Computed values

Calculations on N substituting for O (4-fold site) in CsSbP2O8 [P-3] (4.17% N) with r2SCAN meta-GGA yield a net spin magnetic moment per cell of 1.001 μ_B and a largest atomic spin magnetic moment of 0.584 μ_B.

Calculations on AuInSn(0001) surface [R$\bar{3}$m, no. 166] (slab thickness = 22.9 Å) with PBE+D3(BJ) yield a workfunction of 4.08 eV.

With GLLB-SC, we obtain for a two-dimensional crystal of BiInSe$_3$ [R3m, no. 160] (3 layers thick) a harmonic average of the effective mass of holes over crystal directions of 0.642 m0.

Calculations on a neutral Ti vacancy in C49 TiSi2 [Cmcm] (30-atom cell, Ti-rich) with DFT (PBE) (remark: doubtful: it includes the strain energy of another functional's geometry) yield a defect formation enthalpy ΔH$_f$ of 2.64 eV.

Calculations on Sb$_{\mathrm{Ge}}$ in Sn$_2$CGe [P3m1, no. 156] (substituted fraction x = 1/9) with DFT (PBEsol) (remark: doubtful: it includes the strain energy of another functional's geometry) yield a substitution energy of 0.66 eV.

With DFT (PBE), we obtain for V$_{\mathrm{Ta}}$[0] (site 1 of 2) in TaMoN$_2$ [P3m1, no. 156] (32 atoms/cell) a DOS within ~0.4 eV of E$_F$ of 0.417 states/eV per atom.

With r²SCAN+SOC, we obtain for Cs2Os4O11N [C2] (middle pair) (remark: doubtful: it includes the strain energy of another functional's geometry) a pair association energy (negative favors association) of 0.064 eV.

Calculations on a two-dimensional crystal of In$_2$TaNbP$_4$Br$_4$ with DFT (PBE) (remark: doubtful) yield an electron affinity (EA) of 5.43 eV.

With optB88-vdW, we obtain for a neutral Se-on-Te antisite in NiTeSe [P3m1] (27-atom cell) a DOS within ~0.4 eV of E$_F$ of 0.474 states/eV per atom.

With DFT (PBEsol), we obtain for germanium on the aluminum site (GeAl) (next to 4 Cu and 4 Ir) in IrCoCu2Al4 [P4mm] (x_Ge = 25%) a unit-cell edge length a of 2.904 Å, a length of lattice vector c of 12.33 Å, a mean dopant–neighbour distance over the 8 closest atoms of 2.672 Å and a ΔV$_{atom}$/V$_{atom}$ of 3.007 %.

Calculations on tetragonal Fe$_2$B with MACE-MPA-0 (machine-learned potential) yield an atomic volume of 9.0 A^3/atom. Measurements on it find a volume of 9.24 Å³/atom (diffraction).

With PET-MAD-S 1.6 (machine-learned potential), we obtain for C$_{\mathrm{N}}$ (next to 1 Al and 5 Sc) in Sc$_3$AlN$_4$ [Cmmm, no. 65] (substituted fraction x = 1/16) a substitution energy of 3.95 eV.